First-principles data

## rhombohedral La3ScO6 [R-3]
HSE06 results
calculated E_g^dir: 5.64 eV
calculated SOC-corrected band gap: 5.62 eV

## MgSO4 [Cmcm]
HSE06 results
calculated E_g^dir: 7.94 eV

## tetradymite Bi2Te2S
HSE06 results
calculated E_g^dir: 0.78 eV
calculated SOC-corrected band gap: 0.17 eV
experiment: band gap = 0.22 eV (polycrystal, from the Seebeck coefficient against temperature)

## Li4Zr3S8 [P4132]
HSE06 results
calculated E_g^dir: 2.38 eV
calculated SOC-corrected band gap: 2.34 eV

## Li3CuNb8O22 [P1]
r²SCANh results
calculated E_g^dir: 2.72 eV
calculated SOC-corrected band gap: 2.66 eV
ρ: 4.75 g/cm³
energy relative to competing phases: 48 meV per atom

## tetragonal Y10S19 [P42/n]
HSE06 results
calculated E_g^dir: 1.22 eV
calculated SOC-corrected band gap: 1.22 eV

## monoclinic FeAsO4
HSE06 results
calculated E_g^dir: 4.18 eV
ρ: 4.26 g/cm³
energy relative to competing phases: 12 meV per atom
experiment: density = 4.32 g/cm³ (monoclinic, single crystal, specific gravity)

## orthorhombic La3BiO7 [Cmcm]
r²SCANh results
calculated E_g^dir: 2.98 eV
calculated SOC-corrected band gap: 2.74 eV
ρ: 7.01 g/cm³
energy relative to competing phases: -59 meV per atom

## orthorhombic Gd3SbO7 [Cmcm]
HSE06 results
calculated E_g^dir: 4.94 eV

## tetragonal Cs2TcI4Cl2 [I4/mmm]
HSE06 results
calculated E_g^dir: 1.95 eV
calculated SOC-corrected band gap: 1.78 eV

## monoclinic Ba5CaMo4O18 [C2]
HSE06 results
calculated E_g^dir: 4.37 eV
calculated SOC-corrected band gap: 4.34 eV
ρ: 5.64 g/cm³
energy relative to competing phases: 86 meV per atom

## AgCrZrS4 [Imma]
HSE06 results
calculated E_g^dir: 1.41 eV

## CaSn4Te5 [R-3m]
HSE06 results
calculated E_g^dir: 0.58 eV
calculated SOC-corrected band gap: 0.36 eV

## monoclinic TbMg4O(BO3)3 [Cm]
PBE0 results
remark: 4f levels left out
calculated E_g^dir: 6.59 eV

## monoclinic B2C18O4F12 [C2/c]
HSE06 results
calculated E_g^dir: 3.78 eV

## PbZrO4 [I41/a]
HSE06 results
calculated E_g^dir: 3.00 eV
calculated SOC-corrected band gap: 3.02 eV

## tetragonal Cu2BeSiTe4 [I-4]
HSE06 results
calculated E_g^dir: 1.71 eV
calculated SOC-corrected band gap: 1.16 eV

## tetragonal CuInSnS4 [P4122]
HSE06 results
calculated E_g^dir: 1.92 eV
calculated SOC-corrected band gap: 1.74 eV
experiment: CuInSnS4 (I-4): band gap = 1.4 eV (nanostructure, UV-vis absorption); CuInSnS4 (alloy, Fd-3m): band gap = 1.52 eV (UV-vis-NIR spectroscopy)

## triclinic ordered Sb2Se2.25S0.75 [P-1]
HSE06 results
calculated E_g^dir: 1.57 eV
calculated SOC-corrected band gap: 1.42 eV

## tetragonal KMgAs [P4/nmm]
HSE06 results
calculated E_g^dir: 1.98 eV
calculated SOC-corrected band gap: 1.85 eV

## rhombohedral GeSe [R3m]
HSE06 results
calculated E_g^dir: 0.75 eV
experiment: GeSe (orthorhombic layered, Pnma): smallest direct gap = 1.21 eV (300 K, photoreflectance)

## orthorhombic Ba2Ta2O7 [Cmcm]
HSE06 results
calculated E_g^dir: 4.42 eV
calculated SOC-corrected band gap: 4.35 eV

## orthorhombic RbSr2As5 [Cmc21]
HSE06 results
calculated E_g^dir: 1.26 eV
calculated SOC-corrected band gap: 1.03 eV

## rock-salt LiBr
r2SCAN results
calculated E_g^dir: 5.87 eV
experiment: band gap = 7.6 eV (NaCl structure)